CdHgZnSe3 (Imm2)
functional: PBEsol
remark: without LO-TO splitting
highest phonon wavenumber at q = 0 (without LO–TO splitting): 202 cm-1

Zr2Cr3Ir (R-3m)
functional: HSE06
remark: without LO-TO splitting
highest phonon wavenumber at q = 0 (without LO–TO splitting): 326 cm-1

tetragonal nickel monosilicide (NiSi) (P4/nmm, No. 129)
functional: PET-OMat-S (machine-learned potential)
remark: without LO-TO splitting
highest phonon wavenumber at q = 0 (without LO–TO splitting): 411 cm-1
expt.: NiSi (Pnma): highest zone-centre phonon = 398 cm⁻¹ (film, Raman scattering at room temperature)

hexagonal Ta3AlC2 (P63/mmc, No. 194), under uniaxial strain of +1% in the [0001] direction
functional: r2SCAN
remark: without LO-TO splitting
highest phonon wavenumber at q = 0 (without LO–TO splitting): 693 cm-1

trigonal LaYGa2Al2 (P-3m1, No. 164)
functional: PET-OMat-S (machine-learned potential)
remark: without LO-TO splitting
highest phonon wavenumber at q = 0 (without LO–TO splitting): 330 cm-1

trigonal PbHgSeTe (P3m1, No. 156)
functional: PET-OMat-S (machine-learned potential)
remark: without LO-TO splitting
highest phonon wavenumber at q = 0 (without LO–TO splitting): 146 cm-1

RhNi2Mg3 (P4/mmm)
functional: HSE06
remark: without LO-TO splitting
highest phonon wavenumber at q = 0 (without LO–TO splitting): 324 cm-1

triclinic Zr3Se3S2Te (P1, No. 1)
functional: rVV10
remark: without LO-TO splitting
highest phonon wavenumber at q = 0 (without LO–TO splitting): 286 cm-1

tetragonal Ag2CuZn (P4mm, No. 99)
functional: r2SCAN+rVV10
remark: without LO-TO splitting
highest phonon wavenumber at q = 0 (without LO–TO splitting): 201 cm-1

monoclinic Ag2NaInBr4 (P2/m, No. 10), with the lattice vectors of K2NaInBr4
functional: HSE06
remark: without LO-TO splitting
highest phonon wavenumber at q = 0 (without LO–TO splitting): 153 cm-1

alpha-GeTe (R3m), +0.5% uniaxial strain along [1-100]
functional: PBEsol
remark: without LO-TO splitting
highest phonon wavenumber at q = 0 (without LO–TO splitting): 119 cm-1
expt.: unstrained GeTe (rhombohedral, R3m): highest zone-centre phonon = 122 cm⁻¹ (A1 mode, Raman)

tetragonal PtAu2Al (I-4m2, No. 119)
functional: EAM (force field)
remark: without LO-TO splitting
highest phonon wavenumber at q = 0 (without LO–TO splitting): 241 cm-1

Y2Ir2Ga (Immm)
functional: HSE06
remark: without LO-TO splitting
highest phonon wavenumber at q = 0 (without LO–TO splitting): 231 cm-1

tetragonal Cd2GeSiAs4 (I-4, No. 82), at p = 3 GPa
functional: PBEsol
remark: without LO-TO splitting
highest phonon wavenumber at q = 0 (without LO–TO splitting): 393 cm-1

cubic calcium indate (CaIn2O4) (Fd-3m, No. 227)
functional: r2SCAN
remark: without LO-TO splitting
highest phonon wavenumber at q = 0 (without LO–TO splitting): 598 cm-1

monoclinic Y6Ge3Se2S (C2/m, No. 12), -0.75% biaxial strain parallel to (001)
functional: r2SCAN
remark: without LO-TO splitting
highest phonon wavenumber at q = 0 (without LO–TO splitting): 224 cm-1

rhombohedral BaCdO2 (R-3m, No. 166)
functional: PET-OMAD-S (machine-learned potential)
remark: without LO-TO splitting
highest phonon wavenumber at q = 0 (without LO–TO splitting): 397 cm-1

In5Ga3P8 (R3m)
functional: PBEsol
remark: without LO-TO splitting
highest phonon wavenumber at q = 0 (without LO–TO splitting): 369 cm-1

Li4HF3 (Pm-3m)
functional: r2SCAN
remark: without LO-TO splitting
highest phonon wavenumber at q = 0 (without LO–TO splitting): 982 cm-1

Hg2Ge2P3As (C2)
functional: PET-MAD-S 1.6 (machine-learned potential)
remark: without LO-TO splitting
highest phonon wavenumber at q = 0 (without LO–TO splitting): 359 cm-1

Ga3B2As4Sb (Imm2)
functional: PBEsol
remark: without LO-TO splitting
highest phonon wavenumber at q = 0 (without LO–TO splitting): 576 cm-1

cubic Ba2LuPO6 (Fm-3m, No. 225), +1.6% biaxial strain parallel to (001)
functional: HSE06
remark: without LO-TO splitting
highest phonon wavenumber at q = 0 (without LO–TO splitting): 764 cm-1

Fe4Co5 (I4/mmm)
functional: EAM (force field)
remark: without LO-TO splitting
highest phonon wavenumber at q = 0 (without LO–TO splitting): 266 cm-1

tetragonal NaAgMgSnS4 (I-4, No. 82)
functional: r2SCAN
remark: without LO-TO splitting
highest phonon wavenumber at q = 0 (without LO–TO splitting): 347 cm-1